Q: What does HSE06 with spin-orbit coupling give for Pb2NbO2(SeO3)2Cl (space group P21) (on the r2SCAN structure)?
A: The theoretical least direct gap is 3.76 eV.

Task: estimate the LC-ωPBE result for rock-salt VO (space group Fm-3m) (on the r2SCAN+U structure).
Answer: theoretical least direct gap 9.44 eV

Task: estimate the r2SCANh result for wurtzite aluminium nitride.
Answer: theoretical least direct gap 5.67 eV
Measurements on it find a band gap of 6.2 eV (adamantine, 300 K).

Q: What does DD-RSH-CAM with spin-orbit coupling give for orthorhombic Ba3P3O10Cl (space group Pca21, No. 29) (on the r2SCAN structure)?
A: The theoretical least direct gap is 9.39 eV.

Q: What does HSEsol give for tetragonal Na3SbS4 (space group P-421c)?
A: The theoretical least direct gap is 3.13 eV.

Q: What does r2SCANh give for monoclinic strontium yttrium tantalate (space group P21/c, No. 14)?
A: The theoretical least direct gap is 5.34 eV.
As measured, it has an optical gap of 4.7 eV (at room temperature, from the onset of optical absorption).

Task: estimate the CAM-B3LYP result for CuInTe2 (space group I-42d) (on the r2SCAN+rVV10 structure).
Answer: theoretical least direct gap 3.28 eV
In the lab, it shows a band gap of 0.96 eV (approximate).

Q: What does HSEsol give for K4Nb2S11 (space group Pca21)?
A: The theoretical least direct gap is 2.25 eV.